{"formula": "AsTe2", "sg": "P21", "case": "neutral As-site vacancy (V_As) (site 1 of 2), 36-atom cell", "xc": "HSE06+D3(BJ)", "calculated largest energy gap near the Fermi level [eV]": 0.412, "calculated E_gap (HOMO-LUMO) [eV]": 0.000}
{"formula": "RuAgF6", "sg": "P-31c", "xc": "HISS", "calculated largest energy gap near the Fermi level [eV]": 2.486, "calculated E_gap (HOMO-LUMO) [eV]": 2.486, "largest atomic spin magnetic moment [μ_B]": 1.997}
{"formula": "2H-WSe2", "case": "Ce dopant on a W site (Ce_W), 1 in 8", "xc": "DD-RSH-CAM", "remark": "doubtful: the moment doesn't fit the electron count, so bands are partly filled on this k-mesh", "calculated largest energy gap near the Fermi level [eV]": 0.514, "calculated E_gap (HOMO-LUMO) [eV]": 0.000, "total spin magnetic moment of the cell [μ_B]": 1.5, "largest atomic spin magnetic moment [μ_B]": 0.315, "experiment": "undoped WSe2 (layered bulk crystal, P63/mmc): band gap 1.32 eV (scanning tunnelling spectroscopy)"}
{"formula": "RbBeI3", "sg": "C2/m", "case": "Br dopant on an I site (Br_I) (3-fold site), 1 in 18", "xc": "HISS", "calculated largest energy gap near the Fermi level [eV]": 5.307, "calculated E_gap (HOMO-LUMO) [eV]": 5.307}